A sheet of GeS2 (+3% uniaxial strain in its plane, at right angles to a shortest lattice vector, other dimensions held) was studied in WC, where its EA equals 4.48 eV.
sphalerite ZnSe (-0.5% (001) biaxial strain) was studied in PBEsol (remark: without LO-TO splitting), where its highest Γ-point phonon frequency equals 212 1/cm. In experiments on unstrained ZnSe (zinc blende, F-43m), the highest zone-centre phonon is 205 cm⁻¹ (powder, 300 K, Raman scattering).
Within LDA, triclinic Cd3Br4Cl2 in No. 2 (-3.6% (100) biaxial strain) (remark: doubtful) is found to have a reciprocal of the direction-averaged inverse hole effective mass of 1.042 m₀.
Within PET-OMat-S (machine-learned potential), monoclinic CrNb3C2 in No. 8 is found to have a G_VRH of 88.06 GPa, a Hill Young's modulus E_H of 231.5 GPa, a VRH Poisson's ratio of 0.315, an isotropic aggregate V_P of 6.631 km s⁻¹, an aggregate shear-wave velocity V_S of 3.449 km s⁻¹ and a θ_D^el of 485.5 K.
tetragonal MnCuRb4F8 in No. 140 was studied in r2SCAN, where its magnetic moment equals 0.43 Bohr magnetons per atom.
Within PBE0, hexagonal MoSSe in No. 186 (+2.4% (0001) biaxial strain, out-of-plane dimension fixed) is found to have a calculated min. direct gap of 2.636 eV.
trigonal AlGa5N6 in No. 156 was studied in PET-OMat-S (machine-learned potential), where its atomic volume equals 11.6 Å3/atom.
Within PBEsol, In5AlN6 in P3m1 is found to have a G_VRH of 57.85 GPa, a Hill Young's modulus E_H of 153.0 GPa, an elastic stiffness coefficient c11 of 222.5 GPa, an elastic stiffness coefficient c12 of 107.8 GPa, an elastic stiffness coefficient c13 of 94.03 GPa and an elastic stiffness coefficient c33 of 252.9 GPa.